First-principles data

[optB86b-vdW] TiSn3S4Se4 (P3m1), uniaxial strain ∥ [0001]: +2% (remark: doubtful: the gap is so narrow that the bands may be crossed or inverted): theoretical minimum direct band gap = 0.270 eV
[DFT-r2SCAN] anatase (TiO2): theoretical minimum direct band gap = 2.876 eV [measured: smallest direct gap 3.5 eV (anatase)]
[DFT-PBEsol] ordered Ge1.5Si1.5N4 (Imm2), under biaxial strain of +2% in the (001) plane: theoretical minimum direct band gap = 1.966 eV
[SCAN] CaPbTi2O6 (I-42m): theoretical minimum direct band gap = 2.280 eV
[HSE06@PBE] Cs2AlGaS4 (C2), under biaxial strain of -2.4% in the (001) plane: theoretical minimum direct band gap = 4.423 eV
[SCAN] InS, 2D sheet: theoretical minimum direct band gap = 2.589 eV
[HSE06@PBE] B6P (R-3m): theoretical minimum direct band gap = 3.489 eV
[HSE06@PBE] Mg3Cd4SeTe6 (Cm), ε_biax = +2% in the (001) plane, all other strains zero: theoretical minimum direct band gap = 1.895 eV
[DFT-PBEsol] SiO2 (I-4m2), under biaxial strain of +1.5% in the (100) plane: theoretical minimum direct band gap = 5.733 eV [measured: unstrained SiO2 (P42/mnm): optical gap 8.75 eV (single crystal, 290 K, optical absorption threshold)]
[DFT-r2SCAN] H2ZnO2, sheet, +2% biaxial strain in its plane: theoretical minimum direct band gap = 3.069 eV
[DFT-PBE] corundum-type Rh2O3: theoretical minimum direct band gap = 0.815 eV [measured: Rh2O3 (III, Pbca): band gap 1.2 eV]
[HSE06@PBE] PbSi2C3 (P3m1), at 6 GPa: theoretical minimum direct band gap = 2.249 eV
[PBE0@PBE] YLiS2O8 (Amm2): theoretical minimum direct band gap = 8.181 eV
[AM05] Pb2ZrTiO6 (R3m): theoretical minimum direct band gap = 2.773 eV
[HSE06@PBE] h-BN (P63/mmc), +1.5% biaxial strain in the (0001) plane: theoretical minimum direct band gap = 4.717 eV [measured: BN (hexagonal (layered), P63/mmc): smallest direct gap 6.42 eV (film, 300 K, photocurrent excitation spectroscopy)]
[GW (G0W0@PBE)] MgZn2O3 (P3m1): theoretical minimum direct band gap = 2.495 eV [measured: MgZn2O3 (alloy, P63mc): band gap 3.99 eV (film, optical transmission)]
[r2SCAN+rVV10] Pb3Zr2TiO9 (Pm), +2% biaxial strain in the (001) plane: theoretical minimum direct band gap = 3.056 eV
[HSE06@PBE] Rb2ZrWCl6 (P-3m1): theoretical minimum direct band gap = 0.969 eV
[HSE06@PBE] In6P5As (Cm): theoretical minimum direct band gap = 1.195 eV
[DFT-r2SCAN] Au2ZnSiS4 (I-42m), P = 4 GPa: theoretical minimum direct band gap = 0.935 eV
[GW (G0W0@PBE)] wurtzite SiC, uniaxial strain ∥ [11-20]: -1%: theoretical minimum direct band gap = 5.019 eV [measured: unstrained SiC (3C, F-43m): smallest direct gap 6.0 eV (298 K)]
[PBE0] Mg3Pb5S7Se (R3m), +1.6% biaxial strain in the (0001) plane, other dimensions held: theoretical minimum direct band gap = 1.812 eV
[HSE06@PBE] Sb2S3, 2D sheet, +0.8% uniaxial strain along the shortest lattice vector: theoretical minimum direct band gap = 1.462 eV
[PBE0] CdSnS2 (R-3m): theoretical minimum direct band gap = 1.817 eV
[optB88-vdW] MoWS4 (P-6m2), +1% biaxial strain in the (0001) plane: theoretical minimum direct band gap = 1.349 eV [measured: unstrained MoWS4 (alloy, P63/mmc): smallest direct gap 1.85 eV (photoluminescence)]
[HSE06@PBE] In3GaSe3S, 2D sheet, in-plane strain: +1.5%, biaxial: theoretical minimum direct band gap = 2.288 eV
[LAK] Ge2ZrTiO6 (P4mm): theoretical minimum direct band gap = 3.147 eV
[HSE03] HfPtS4 (P2/m), ε_biax = +1.5% in the (100) plane, all other strains zero: theoretical minimum direct band gap = 1.669 eV
[rev-vdW-DF2] Sc2Ge2Se5 (P-3m1): theoretical minimum direct band gap = 0.777 eV
[PBE0@PBE] ZnI2O6 (P21): theoretical minimum direct band gap = 5.621 eV
[DFT-PBE] Y3InGa3AlN8 (Pm): theoretical minimum direct band gap = 1.566 eV
[DFT-HSE06] AlSb (F-43m), uniaxial strain ∥ [111]: -1%: theoretical minimum direct band gap = 2.313 eV [measured: unstrained AlSb (F-43m): smallest direct gap 2.3 eV]